Calculated properties

Ti4PbC3 [P63/mmc], pH: 7 / a Pourbaix diagram (r2SCAN, with tabulated energies of ions and oxides) / driving force to decompose in water at pH 7 and 1.23 V: 5.71 eV per atom / share of its atoms other than O and H that dissolve or leave as gas at pH 7 and 1.23 V: 38 % / volume of the solids with oxygen that it turns into at pH 7 and 1.23 V, over its own: 1.6
Zr25Pd3Ge12 [I4/mcm] / r2SCAN meta-GGA / shear modulus: 55 GPa / Young's modulus: 144 GPa
Ir₁₃O₂₈ [P2/m] / r2SCAN meta-GGA (remark: the magnetic order is undecided) / largest atomic moment: 0.19 μB / magnetisation: 0.00 T / size of the spin polarisation at Fermi level: 6 % / lead of parallel spins over the best other order: 0.0 meV per magnetic atom
Ta₁₆CsTe₃Se₅ [Cm] / r2SCAN+rVV10 / net moment: 0.00 μB per atom